Calculated properties

[GGA-PBEsol] θ-MnN (I4/mmm, tetragonal), +2.4% equibiaxial strain in (001): net magnetic moment = 0.0 μB per atom
[HSE] tetragonal Pb3ZnS4 (P4/mmm, tetragonal), at the lattice parameters of Pb3SnS4: lowest optical phonon at the zone centre (negative if imaginary) = -149.5 cm⁻¹
[PET-OMAD-S (machine-learned potential)] orthorhombic CaAg3Al2 (Cmmm, orthorhombic): volume = 19 Å³ per atom
[AM05] Hf3Cu2Zn (P4/mmm): net magnetic moment = 0.1 μB per atom
[r²SCAN] tetragonal TiNbMoAl (P4mm, tetragonal), +3.6% [001]/[110] shear strain: lowest optical phonon at the zone centre (negative if imaginary) = 156.1 cm⁻¹
[SG4] trigonal CsAlBiH (P3m1, trigonal): lowest optical phonon at the zone centre (negative if imaginary) = 58.13 cm⁻¹
[HSE06+D3(BJ)] monoclinic ZrSnPtSe6 (Cm, monoclinic): formation energy = -0.8 eV per atom
[GGA-PBEsol] cubic Be5Pt (F-43m, cubic): computed smallest direct gap = 0.762 eV
[r²SCAN] rhombohedral ordered Ga0.6Al0.4P0.8As0.2 (R3m, rhombohedral): lattice constant a = 3.892 Å, lattice constant c = 47.66 Å, density = 3.681 g/cm³, mean distance to the nearest neighbour = 2.372 Å
[r²SCAN] C15 HfV2 (Fd-3m, cubic): lowest optical phonon at the zone centre (negative if imaginary) = -145.2 cm⁻¹
[GGA-PBEsol] trigonal ordered Si0.5Ge0.5 (P3m1, trigonal), +4.5% equibiaxial strain in (0001) (remark: without LO-TO splitting): highest zone-center phonon frequency = 385 cm⁻¹ [observed: Si0.5Ge0.5 (diamond-type random alloy, Fd-3m): highest zone-centre phonon 490 cm⁻¹ (film, 300 K, Raman scattering)]
[BEEF-vdW] NiBiTe (Pmn21): density of states within about 0.2 eV of the Fermi level = 0.646 states/eV per atom
[RPA@PBEsol] rhombohedral V2PtC (R3m, rhombohedral) (remark: doubtful: it includes the strain energy of another functional's geometry): formation energy = -0.6 eV per atom
[PET-OMAD-S (machine-learned potential)] Nb2ZrTiN4 (P3m1): volume = 10 Å³ per atom
[r²SCAN] Ga3Al5As8 (R3m): density = 4.287 g/cm³, mean distance to the nearest neighbour = 2.456 Å, lattice constant a = 4.013 Å, lattice constant c = 78.61 Å, mean distance from the As site to its 4 nearest neighbours = 2.457 Å
[GGA-PBEsol] trigonal PdAgNiSn2 (P3m1, trigonal) (remark: without LO-TO splitting): highest zone-center phonon frequency = 211 cm⁻¹
[GGA-PBEsol] tetragonal Al4NP2As (P-4m2, tetragonal) (remark: without LO-TO splitting): highest zone-center phonon frequency = 503 cm⁻¹
[GGA-PBEsol] orthorhombic BeHgMnSe3 (Imm2, orthorhombic) (remark: not the ground state): net magnetic moment = 0.8 μB per atom
[GGA-PBEsol] tetragonal YSn2N3 (I4/mmm, tetragonal): computed band gap = 0.0 eV
[HSE06+D3(BJ)] Ga3Al3Te2SeS3 (P31m): volume = 24 Å³ per atom
[r²SCAN] orthorhombic HfSiGe2O8 (Cmm2, orthorhombic): volume = 10 Å³ per atom
[RPA@PBEsol] L12 MnPd3 (Pm-3m) (remark: doubtful: it includes the strain energy of another functional's geometry): formation energy = -0.3 eV per atom
[r²SCAN] hexagonal Ru5Cu (P-62m, hexagonal), at the lattice parameters of Ru5Pt: resistivity from phonons at 300 K (in the basal plane) = 37.73 μΩ cm, resistivity from phonons at 300 K (along c) = 28.97 μΩ cm, electron-phonon coupling constant λ = 0.517, electrons' mean free path at 300 K = 3.515 nm
[PBEsol+DMFT] tetragonal Lu2PdAg (P4/mmm, tetragonal): largest lasting moment of a d shell in the paramagnet = 0.010 μB, largest instantaneous moment of a d shell = 0.769 μB, mass enhancement of the quasiparticles = 1.004
[HSEsol] Ag2In (Cm): density of states within about 0.2 eV of the Fermi level = 0.228 states/eV per atom
[PET-MAD-S 1.6 (machine-learned potential)] monoclinic In2GaAsPSb (Cm, monoclinic), +3.38% [100]/[010] shear strain (remark: without LO-TO splitting): highest zone-center phonon frequency = 334 cm⁻¹
[GGA-PBEsol] hexagonal Hf2CSe (P63/mmc, hexagonal): density of states within about 0.2 eV of the Fermi level = 0.173 states/eV per atom, shear modulus (Hill average) = 124.2 GPa, Young's modulus (Hill average) = 301.0 GPa, elastic constant C11 = 313.9 GPa, elastic constant C12 = 85.65 GPa, elastic constant C13 = 109.8 GPa
[DFT-LDA] tetragonal ordered Si0.25Ge0.75O2 (P-4, tetragonal): volume = 14 Å³ per atom
[r2SCAN-L] tetragonal Al5N4Sb (I-4m2, tetragonal): formation energy = -1.0 eV per atom
[r2SCANh] orthorhombic BeHF (I212121, orthorhombic), -3% equibiaxial strain in (100): computed smallest direct gap = 8.033 eV
[GGA-PBEsol] hexagonal KZnAs (P-6m2, hexagonal): volume = 26 Å³ per atom [observed: KZnAs (P63/mmc): volume 26.43 Å³/atom (diffraction)]
[r²SCAN] Al7PSb6 (I-4m2): hole mass (harmonic mean over directions) = 0.224 m_e